crystal  space group  theory  result  expt.
Cs2ZrSb2  Ibam  r2SCAN+rVV10 shifted to the HSE06 gap  refractive index at long wavelengths 2.81; electronic permittivity 7.89; refractive index at 589 nm 2.56; birefringence at long wavelengths 1.003; birefringence at 589 nm 0.263; onset of direct absorption at 1 per μm 0.87 eV  -
Ba2PaSbS6  P4/mmm  r2SCAN+rVV10  volume 28.2 Å³/atom  -
SrAl2Si2  P-3m1  r²SCAN  theoretical band gap 0.00 eV  -
Sc2Co2In  Cmmm  r²SCAN  mean Bader basin volume (Sc) 11.5 Å³; mean Bader basin volume (Co) 18.1 Å³; mean Bader basin volume (In) 29.0 Å³  -
Bi6MgO4(PO4)4  P-1  r²SCAN  mean Bader charge (Bi) 2.05 e; mean Bader charge (Mg) 1.79 e; mean Bader charge (P) 3.87 e; mean Bader charge (O) -1.48 e  -
Pt4Ag  Immm  r²SCAN  net moment 0.20 μB/atom  -
Mg3TiZn8  P3m1  r²SCAN  shear modulus 50.9 GPa; Young's modulus 127 GPa; Poisson ratio 0.25; density 5.67 g/cm³; hydrostatic bulk modulus 83.1 GPa; universal anisotropy index 0.06  -
BaMnSbF  P4/nmm  r2SCAN+rVV10  largest spin moment within a sphere 4.17 μB  ordered moment = 3.66 μB (tetragonal ZrCuSiAs-type, for Mn, 4 K, neutron powder diffraction)
Ta4CoAl  P4/mcc  r²SCAN  interband ε2 (3 eV) 16; interband ε2 (5 eV) 12  -
La4RhPTe2  P2/m  r2SCAN+rVV10  band centre from the Fermi level (filled shells, P 3p) -2.62 eV; electrons per atom (filled shells, Te 5s) 1.6; band centre from the Fermi level (filled shells, Te 5s) -11.71 eV; electrons per atom (filled shells, Te 5p) 4.4; band centre from the Fermi level (filled shells, Te 5p) -3.41 eV  -
Cs2RbCa2F7  I4/mmm  r2SCAN shifted to the HSE06 gap  refractive index at long wavelengths 1.48; electronic permittivity 2.18; refractive index at 589 nm 1.49; birefringence at long wavelengths 0.002; birefringence at 589 nm 0.002; Abbe number 88  -
RbCoRuF6  P-1  r2SCAN+U  energy above hull 52 meV/atom; density 4.24 g/cm³  -
RbH2SBr  Pmma  r2SCAN+rVV10  mean Bader charge (Rb) 0.85 e; mean Bader charge (H) 0.05 e; mean Bader charge (S) -0.17 e; mean Bader charge (Br) -0.78 e  -
Y6BiSb3As2  C2/m  r2SCAN+rVV10  elastic constant (C46) -9.3 GPa  -
C28H26N4O4  P-1  r2SCAN+rVV10  mean Bader charge (C) 0.22 e; mean Bader charge (H) 0.12 e; mean Bader charge (O) -1.25 e; mean Bader charge (N) -1.08 e  -
La2BiTe  R-3m  r2SCAN+rVV10  states at Fermi level with spin-orbit coupling 0.47 per eV per atom  -